Y₉HgTaWMo₄O₃₂ (space group P2) by GGA-PBEsol → net spin moment 0.0 Bohr magnetons per atom
KGaV₂O₇ (space group P2₁/c) by r2SCAN+U → volume per atom 15 A^3/atom
Ni2Pt (space group Immm) by r2SCAN meta-GGA → shear modulus 92 GPa, elastic modulus 243 GPa
rock-salt iron mononitride by r2SCAN meta-GGA → theoretical density 6.16 g/cm^3, formation energy with respect to competing phases 226 meV per atom, E_coh 4.65 eV per atom
LaSiAsP₂ (space group Pna2₁), (110) slab by r2SCAN meta-GGA → specific surface energy 0.6 J m⁻²
TiNb₂Cu (space group P4/nmm), (111) slab by r2SCAN meta-GGA → specific surface energy 2.1 J m⁻²
Sc₃SiN₂ (space group P6₃/mmc) by r2SCAN meta-GGA → shear modulus 114 GPa, elastic modulus 275 GPa
Sc₃As₂Te (space group P-3m1) by r2SCAN+rVV10 → formation energy -1.6 eV per atom
indium(III) selenide (In₂Se₃) (space group C2), temperature: 300 by Boltzmann equation in r2SCAN+rVV10 → mean relative spectral width of the phonon modes at 300 K from Boltzmann transport theory at the r²SCAN level 8.34 %
CaWO4 (space group Cmcm), (001) surface by r2SCAN meta-GGA → specific surface energy 0.5 J m⁻²
Ba₂ZrON₂ (space group P4/nmm) by B3LYP → formation energy -1.9 eV per atom
MgZnNI (space group Pbca), temperature: 300 by Boltzmann equation in PET-MAD, on a structure that the potential relaxed and DFT didn't → relative coherence contribution to the lattice thermal conductivity at 300 K (BTE, machine-learned potential) 56.12 %, proportion of heat-carrying phonon scattering due to 4-phonon interactions at 300 K (Peierls-Boltzmann equation, machine-learning force field) 13.8 %, phonon mean free path at 50% cumulative lattice thermal conductivity at 300 K (BTE, machine-learning potential) 1.5 nm, MLIP lattice thermal conductivity in the a direction at 300 K from the phonon BTE 0.82 W m-1 K-1, κL along b at 300 K (BTE, MLIP) 0.62 W m-1 K-1, lattice contribution to the c-axis thermal conductivity at 300 K from Boltzmann transport theory with a machine learning potential (MLP) 0.60 W m-1 K-1
tungsten trioxide (WO₃) (space group R-3c) by r2SCAN meta-GGA → volume per atom 13 A^3/atom; vs lab value: WO3 (P21/c): volume 13.22 Å³/atom (diffraction)
RbBaSr₃MgSbTe₄ (space group P4/nmm) by r2SCAN, from the elastic constants → longitudinal elastic wave velocity of the polycrystalline aggregate 3.30 km s⁻¹, polycrystalline transverse sound velocity 1.94 km s⁻¹, ΘD (elastic) 185 K
TiNb₂C₃ (space group P-3m1), spin-orbit: if heavy by anisotropic Eliashberg theory in r2SCAN → r2SCAN superconducting critical temperature from the anisotropic Eliashberg equations with any spin–orbit coupling (SOC) correction applied 9.5 K
Pd₅Cu₂Ga (space group Pbam) by r2SCAN meta-GGA → net spin moment 0.0 Bohr magnetons per atom
strontium zinc oxide (SrZnO₂) (space group Pnma) by HSE06 hybrid DFT → calculated energy band gap 3.9 eV; vs lab value: SrZnO2 (Pnma): band gap 3.95 eV (nanostructure, optical absorption edge)
Y4TaN5 (space group I4/m), (310) surface by r2SCAN meta-GGA → E_vac − EF 1.6 eV
KBaBi₂O₆ (space group Fm-3m) by r2SCAN meta-GGA → bulk modulus B 124 GPa
RhIr₂Sn₃ (space group Pnma) by r2SCAN meta-GGA → volume per atom 19 A^3/atom
K₄BaU₃O₁₂ (space group Fmm2) by r2SCAN meta-GGA → clamped-ion permittivity ε∞ computed with the r2SCAN functional 3.65
silver(II) oxide (AgO) (space group C2/c), (110) slab by GGA-PBEsol → specific surface energy 0.7 J m⁻²
InSb4Te7 (space group P-3m1) by r2SCAN+rVV10 → bulk modulus B 33 GPa
ZnGa₄As₄S (space group R3m) by r2SCAN meta-GGA → formation energy -0.5 eV per atom